Calculated properties

Formula & Symmetry & System & observed & Theory & Remark & Theoretical band gap [eV] \\
\hline
2H-WSe$_{2}$ & - & at 4.5 gigapascals & WSe2 (P63/mmc) at ambient pressure: band gap = 1.2 eV (indirect) & DD-r2SCANH & - & 1.2 \\
RaCd2Sb2 & P-3m1 & at 4 GPa & - & HISS+SOC & - & 0.7 \\
Ba$_{3}$CdN$_{2}$O & P4/mmm & at the lattice parameters of Ba$_{3}$CoN$_{2}$O & - & hybrid DFT (HSE06) & - & 0.9 \\
SrPdO$_{3}$ & P6$_{3}$mc & - & - & DD-PBE0 & - & 3.7 \\
CsAgBr2 & R-3m & - & - & DFT (r2SCAN) & - & 2.8 \\
CoAlGe & P4/nmm & under biaxial strain of -1% in the (110) plane & - & hybrid DFT (HSE06) & - & 0.0 \\
Rb$_{2}$NaCaF$_{6}$ & Fm$\bar{3}$m & - & - & DFT (PBEsol) & - & 0.0 \\
Co$_{4}$Ni$_{2}$Pt$_{3}$ & C2/m & - & - & optB86b-vdW & - & 0.0 \\
Cu2InGaSe2S2 & Fmm2 & -2.25% uniaxial strain along [010] & Cu2InGaSe2S2 (alloy, I-42d): band gap = 1.56 eV (nanostructure, 295 K, optical absorption) & DFT (PBEsol) & doubtful: the gap is so narrow that the bands may be crossed or inverted & 0.1 \\
CuAlGaS3Br & Cm & - & - & HISS & - & 3.1 \\
ferroelectric LiTaO$_{3}$ & R3c & under biaxial strain of +3% in the (0001) plane & unstrained LiTaO3 (R3c): band gap = 4.7 eV & DFT (r2SCAN) & - & 4.2 \\
SrMg$_{3}$SnN$_{4}$ & Cm & under biaxial strain of +0.75% in the (001) plane & - & optB86b-vdW & - & 1.1 \\
MgZn$_{2}$In$_{2}$O$_{6}$ & R3m & (11$\bar{2}$0) in-plane biaxial strain of +2%, no out-of-plane cell relaxation & - & hybrid DFT (HSE06) & - & 2.5 \\
BaSrSbCl & R3m & - & - & hybrid DFT (HSE06) & - & 1.6 \\
PbGeO4 & I-4m2 & on the lattice of SnGeO4 & - & hybrid DFT (HSE06) & - & 2.0 \\
FeCo$_{5}$ & P$\bar{6}$2m & - & - & PBEsol+SOC & - & 0.0 \\